Calculated properties

HSE06@PBE gives ordered Ge0.5Si0.5O2(001) surface (P21/c) (d_slab = 4.7 Å) an ionization potential (IP) of 9.53 eV.

vdW-DF gives AlN3Sc2(10-10) surface (P-3m1) (d_slab = 5.3 Å) a theoretical E_g^dir of 1.767 eV.

PBEsol predicts that Nb substituting for Hf in HfTiO4 (Pmc21) (1 in 4) (remark: doubtful: the moment doesn't fit the electron count, so bands are partly filled on this k-mesh) has a total spin moment m_s of the cell of 0.671 μB and a maximum site-projected spin moment of 0.153 μB.

PBEsol predicts that Ti2Zr(11-20) surface (P-6m2) (d_slab = 9.4 Å) has a surface energy per unit area of 1.99 J m⁻².

RPBE predicts that alpha-iron has an atomic volume of 11.8 Å3/atom. Experiment gives it a volume of 11.76 Å³/atom (298 K, diffraction).

r2SCAN predicts that the (111) face of cesium tellurium iodide (Cs2TeI6) (Fm-3m) (d_slab = 13.4 Å) has a mean NN distance of 3.208 angstrom, a film thickness measured between the outermost atomic centers of 10.29 angstrom and a shortest interatomic distance of 2.947 angstrom.

PBEsol predicts that CeFeSi (P4/nmm) has a magnetization M of 0.06 μB/atom.

PBEsol predicts that a neutral Sb self-interstitial in LiSbTe2 (P-3m1) (calculated in a cell of 36 atoms) has a greatest distance moved by any host atom of 3.373 angstrom.

PBEsol gives the (11-20) face of magnesium tin nitride (MgSnN2) (P3m1) (d_slab = 5.1 Å) a surface energy per unit area of 1.49 J m⁻².

LDA predicts that the (11-20) face of indium fluoride (InF3) (R-3c) (d_slab = 5.4 Å) has an ionization potential (IP) of 9.79 eV.

PET-OMat-S (machine-learned potential) predicts that Cs2PbSnI3Cl3 (Pmmm) has a Hill-averaged shear modulus G_H of 7.57 GPa, a Young's modulus (Voigt–Reuss–Hill average) of 19.88 GPa, a Γ-point frequency of the computational cell's topmost phonon branch of 117.3 1/cm, a Poisson's ratio ν_H in the Hill approximation of 0.313, a longitudinal wave velocity of the polycrystalline aggregate of 2.622 km/s and a polycrystalline transverse sound velocity of 1.368 km/s.

PBEsol predicts that the (11-20) surface of LaY (P-6m2) (9.0 Å film) has an electron work function of 2.94 eV.

rev-vdW-DF2 gives a 2D sheet of BrFe2P (P4mm) (2-layer-thick film) a magnetization M of 1.14 μB/atom.

HSE06@PBE gives low-cristobalite gallium phosphate(110) surface (d_slab = 14.5 Å) a theoretical band-gap energy of 6.21 eV. In experiments on bulk GaPO4 (P3121), the band gap is 7.1 eV.

PBEsol gives AlGa4N8Y3 (C222) a theoretical band-gap energy of 1.77 eV.

PBE gives ordered In0.2Ga0.4Al0.4Sb(11-20) surface (R3m) (d_slab = 4.5 Å) a mean NN distance of 2.667 angstrom, a film thickness measured between the outermost atomic centers of 3.146 angstrom and a shortest interatomic distance of 2.643 angstrom.